compound	symmetry	system	method	V/N [Å^3/atom]	expt.
AgCNTe	Pnnm, No. 58	-	HSE	28	-
B19′ NiTi	-	-2% uniaxial strain along [100]	r²SCAN	13	unstrained NiTi (P21/m): volume = 13.70 Å³/atom (diffraction)
CuAuSn	I4/mmm	-	r²SCAN+SOC	18	-
AlBN2	P-4m2, No. 115	-1% biaxial strain in the (001) plane	GGA-PBEsol	8	-